At the rev-vdW-DF2 level, Pd2Se3S in P21 (+2% biaxial strain in the (001) plane) shows a cell volume per atom of 20.6 Å³ per atom.
At the SevenNet-l3i5 (machine-learned potential) level, diamond-cubic Ge in Fd-3m, #227 shows a cell volume per atom of 23.8 Å³ per atom. As measured, Ge (Fd-3m) has a volume of 22.64 Å³/atom (298 K, diffraction).
According to PET-MAD-S 1.6 (machine-learned potential), CuO in P42/mmc (at 8 GPa) has a cell volume per atom of 10.1 Å³ per atom. Experiment gives CuO (C2/c) at ambient pressure a volume of 10.11 Å³/atom (diffraction).
At the DFT-LDA level, Zn4SSe3 in P4/mmm, #123 shows a cell volume per atom of 17.3 Å³ per atom.
At the DFT (PBEsol) level, PbInO3 in Pm-3m, #221 shows a cell volume per atom of 14.3 Å³ per atom.
According to PET-MAD-S 1.6 (machine-learned potential), BaZnOSe in Pm, #6 has a cell volume per atom of 22.4 Å³ per atom.
At the DFT (PBEsol) level, Mn2SSe in R-3m (remark: not the ground state) shows a cell volume per atom of 16.3 Å³ per atom.
At the PET-OMat-S (machine-learned potential) level, 10H-ZnS in P63mc, #186 shows a cell volume per atom of 20.2 Å³ per atom. In experiments on it, the volume is 19.76 Å³/atom (10-layer polytype, diffraction).